Q: What does PBEsol+DMFT give for Zr4V4Al3Ga (space group Amm2)?
A: The calculated band gap is 0.0 eV.

Task: estimate the HSE result for YScAl2N4 (space group C2/m, No. 12) (ε_biax = -1.2% in the (010) plane).
Answer: calculated band gap 1.8 eV

Task: estimate the LAK result for dimanganese phosphide (Mn2P) (space group P4/nmm, No. 129) (at the lattice parameters of Mn2As).
Answer: calculated band gap 0.0 eV
When unstrained Mn2P (P-62m) is measured, the band gap is 0 eV (a metal, no gap).

Q: What does HISS give for NiCoS2 (space group P-4m2, No. 115)?
A: The calculated band gap is 0.0 eV.

Q: What does v2-sregTM give for indium gallium zinc oxide (InGaZnO4) (space group R3m, No. 160) (+1% [0001] uniaxial strain)?
A: The calculated band gap is 1.3 eV.
Measurements on unstrained InGaZnO4 (phase not stated) find a band gap of 3.4 eV.

Task: estimate the HISS result for chalcopyrite CdSnAs2 (space group I-42d).
Answer: calculated band gap 0.6 eV
Experimentally, it has a band gap of 0.26 eV (chalcopyrite, 0 K).

Task: estimate the mTASK result for ε-indium(II) selenide (space group P-6m2, No. 187) (-2% [0001] uniaxial strain).
Answer: calculated band gap 1.5 eV
Measurements on unstrained InSe (P-6m2) find a band gap of 1.31 eV (4 K, near-band-edge photoluminescence peak).

Q: What does HSE give for rutile hafnium(IV) oxide (at p = 2.5 GPa)?
A: The calculated band gap is 5.7 eV.
As measured, HfO2 (phase not stated) at ambient pressure has a band gap of 6.0 eV.

Task: estimate the HSE result for ordered AuAlS0.5Te0.5Se (space group C2, No. 5).
Answer: calculated band gap 2.0 eV

Q: What does HSE give for Pd2AgZn (space group P-1, No. 2)?
A: The calculated band gap is 0.0 eV.

Q: What does r²SCAN give for LuLiSSe (space group R-3m, No. 166)?
A: The calculated band gap is 2.5 eV.

Task: estimate the GW (G₀W₀@r²SCAN) result for ZnAl4P4S (space group R3m).
Answer: calculated band gap 2.5 eV

Task: estimate the LDA result for Rh3CuGa2 (space group P-3m1, No. 164).
Answer: calculated band gap 0.0 eV

Task: estimate the MS-PBEl result for Ba5P4 (space group Cmce, No. 64).
Answer: calculated band gap 1.3 eV

Q: What does mBEEF give for Pt4Ni3PdSi4 (space group I-42m, No. 121)?
A: The calculated band gap is 0.0 eV.

Q: What does HISS give for hexagonal gadolinium oxysulphide (space group P-3m1, No. 164)?
A: The calculated band gap is 4.3 eV.
Measurements on it find an optical gap of 4.6 eV (roughly, at an unstated temperature).

Task: estimate the HSE12 result for IrSnTe (space group P21/c) (on the lattice of IrSnSe).
Answer: calculated band gap 0.7 eV

Q: What does sX-LDA give for Lu2Si2O7 (space group C2/m)?
A: The calculated band gap is 6.2 eV.
As measured, it has an optical gap of 7.15 eV (10 K, exciton peak in synchrotron VUV luminescence excitation).

Q: What does TPSS give for Zr2NiZn (space group P4/mmm, No. 123)?
A: The calculated band gap is 0.0 eV.

Q: What does GGA-PBEsol give for La2Cu2I (space group P-6m2, No. 187)?
A: The calculated band gap is 0.0 eV.

Task: estimate the HSE result for ordered Mg0.5Zn0.5O (space group C222, No. 21) (at the lattice parameters of CdZnO2).
Answer: calculated band gap 3.1 eV
In experiments on Mg0.5Zn0.5O (alloy, P63mc), the band gap is 4.5 eV (film).

Q: What does DD-r²SCANH give for ordered Cs0.75Rb0.25Br (space group Cmmm, No. 65)?
A: The calculated band gap is 7.4 eV.

Q: What does v2-sregTM give for CuAl2-type iron hemiboride?
A: The calculated band gap is 0.0 eV.
In experiments on it, the band gap is 0 eV (a metal, no gap).

Task: estimate the HSE result for erbium oxysulphide (Er2O2S) (space group P-3m1, No. 164).
Answer: calculated band gap 3.6 eV